At the DFT (PBEsol) level, a tetragonal intermetallic Ti₄AgZn(110) slab (P4/mmm) (6.2 Å film) shows a surface energy per unit area of 2.11 J/m². According to HSE06 hybrid DFT, Sn substituting for Sb in BaSrAg2Sb2 (P-3m1) (1 in 8) has a calculated max. energy gap near E_F of 0.262 eV and a calculated E_LUMO − E_HOMO of 0.000 eV. At the DFT (PBEsol) level, an orthorhombic intermetallic Zr₂TiRh₃(001) slab (Immm) (21.9 Å film) shows an electronic DOS in a window of about ±0.2 eV centered on the Fermi energy of 0.540 states/eV per atom. At the DFT (PBEsol) level, the (010) surface of Cd5SeTe4 (Imm2) (11.3 Å film) shows a calculated energy gap of 1.16 eV. Experiment gives bulk Cd5SeTe4 (alloy, F-43m) a band gap of 1.43 eV (photoluminescence). According to DFT (PBEsol), Sb_Te (site 3 of 7) in monoclinic ordered Cd₀.₈₇₅Zn₀.₁₂₅Se₀.₁₂₅Te₀.₈₇₅ (Cm) (1 in 21) has an energy of substitution of 1.53 eV. At the r2SCAN+D3(BJ) level, the (101) surface of Ti5Rh4Pd (P4/mmm) (11.5 Å film) shows an electronic DOS in a window of about ±0.2 eV centered on the Fermi energy of 0.874 states/eV per atom. At the PBEsol+D3(BJ) level, the (100) surface of In3Ga2Sn2 (C2/m) (15.3 Å film) shows a workfunction of 4.00 eV. At the TASK level, a monoclinic nickel vanadium sulfide NiV₂S₄(010) slab (C2/m) (7.9 Å film) shows an electronic DOS in a window of about ±0.2 eV centered on the Fermi energy of 0.621 states/eV per atom. According to r2SCAN meta-GGA, tetragonal intermetallic Nb₂AlW₁₂ (I4/m) has a mean atomic volume of 16.1 A^3/atom. At the r2SCAN meta-GGA level, the (11-20) surface of MnFe2Ni (P3m1) (7.3 Å film) shows a mean NN distance of 2.436 Å, a z_max − z_min of the slab's atomic positions of 7.107 Å and a minimum atomic pair distance r_min of 2.398 Å. According to HSE06 hybrid DFT, Rh_Nb in cubic niobium oxide NbO (Pm3̄m) (8.33% Rh) has an electronic DOS in a window of about ±0.4 eV centered on the Fermi energy of 0.271 states/eV per atom, a spin polarization near the Fermi level of 5.18 %, a net μ_spin per cell of 1.371 μ_B and a largest atomic spin magnetic moment of 0.990 μ_B. According to DFT (PBEsol), monoclinic lead ruthenium bismuth oxide Pb₂RuBiO₆ (P2₁/c) (remark: not the ground state; without LO-TO splitting) has a top zone-centre optical mode of 623 cm-1. At the DFT (PBEsol) level, neutral V_Ag in tetragonal intermetallic Pt₃AgZn₂ (P4/mmm) (24-atom cell, from the pure elements) shows a defect formation enthalpy ΔH_f of 1.51 eV. At the HSE06 hybrid DFT level, Ta8Nb (I4/mmm) (remark: doubtful: it includes the strain energy of another functional's geometry) shows a ΔH_f of 0.00 eV per atom. At the DFT (PBEsol) level, tetragonal intermetallic Au₂Zn₂In (I4/mmm) shows a ΔH_f of -0.16 eV per atom. At the DFT (PBEsol) level, trigonal intermetallic Ag₃In₇Sn₂ (P3m1) shows a lattice parameter along the a axis of 3.224 Å and a unit-cell edge length c of 30.91 Å. At the vdW-DF3-opt1 level, a rhombohedral intermetallic YPt₂Pd₃(0001) slab (R3̄m) (7.0 Å film) (remark: doubtful: it includes the strain energy of another functional's geometry) shows a surface energy per unit area of 1.73 J/m². At the GAM level, Cd_Ag in orthorhombic Ag₂GeS₃ (Cmc2₁) (8.33% Cd) shows a calculated max. energy gap near E_F of 0.841 eV and a calculated E_LUMO − E_HOMO of 0.000 eV. Experimentally, Ag2GeS3 (Cmc21) has an optical gap of 2.04 eV (extrapolated as for an indirect gap, at an unstated temperature, by diffuse reflectance, on a polycrystalline sample). At the WC level, a cubic Te(001) slab (Pm3̄m) (9.5 Å film) shows a workfunction of 4.51 eV. Measurements on Te (P3121) find a work function of 4.7 eV (contact potential). At the DFT (PBEsol) level, a hexagonal intermetallic Sr₂Mg₆Sn₃(101̄0) slab (P6̄2m) (22.4 Å film) shows an electronic DOS in a window of about ±0.2 eV centered on the Fermi energy of 0.310 states/eV per atom. At the r2SCAN+SOC level, an orthorhombic intermetallic Zr₂Sn(001) slab (Pnma) (13.7 Å film) shows an electronic DOS in a window of about ±0.2 eV centered on the Fermi energy of 0.863 states/eV per atom. At the r2SCAN meta-GGA level, neutral V_Al (site 2 of 2) in cubic ordered FeGa₀.₅Al₀.₅ (Pm3̄m) (32-atom cell) shows an electronic DOS in a window of about ±0.4 eV centered on the Fermi energy of 0.714 states/eV per atom, a spin polarization near the Fermi level of -52.49 % and a largest atomic spin magnetic moment of 2.778 μ_B. According to r2SCAN meta-GGA, a monoclinic Pb₃S₂Se(010) slab (P2₁/m) (8.4 Å film) has a surface energy per unit area of 0.28 J/m². According to DFT (PBEsol), neutral V_Ge in orthorhombic yttrium manganese germanide YMnGe (Pnma) (24-atom cell) has an electronic DOS in a window of about ±0.4 eV centered on the Fermi energy of 0.910 states/eV per atom, a spin polarization near the Fermi level of -2.33 %, a net μ_spin per cell of 0.389 μ_B and a largest atomic spin magnetic moment of 3.268 μ_B. According to HSE06 hybrid DFT, Hg_In (site 1 of 2) in rhombohedral indium aluminum arsenide In₂Al₅As₇ (R3m) (1 in 6) has a calculated max. energy gap near E_F of 1.290 eV and a calculated E_LUMO − E_HOMO of 0.000 eV. According to r2SCAN meta-GGA, the (110) surface of NiB (Pnma) (7.8 Å film) has a calculated energy gap of 0.00 eV. In the lab, bulk NiB (Cmcm) shows a band gap of 0 eV (metallic, no gap). At the r2SCAN meta-GGA level, neutral v_O in monoclinic RbH₄VO₂F₄ (C2/c) (24-atom cell) shows a calculated max. energy gap near E_F of 3.050 eV and a calculated E_LUMO − E_HOMO of 0.760 eV. According to PET-MAD-S 1.6 (machine-learned potential), neutral V_Ga in orthorhombic lanthanum gallium selenide LaGaSe₂ (Pmn2₁) (32-atom cell, from the pure elements) has a defect formation enthalpy ΔH_f of 0.21 eV. According to SevenNet-l3i5 (machine-learned potential), triclinic ordered MgPbTe₀.₅S₀.₅Se (P1̄) has a ΔH_f of -0.78 eV per atom. According to TM, a hexagonal intermetallic LaPdSn(101̄0) slab (P6̄2m) (6.6 Å film) (remark: doubtful: it includes the strain energy of another functional's geometry) has a surface energy per unit area of 1.35 J/m². According to DFT (PBEsol), orthorhombic ordered Hf₂.₅Zr₀.₅CP (Amm2) has a mean atomic volume of 15.6 A^3/atom. According to r2SCAN meta-GGA, tetragonal intermetallic PdAg₄Zn₅ (P4/mmm) has a mean atomic volume of 15.2 A^3/atom.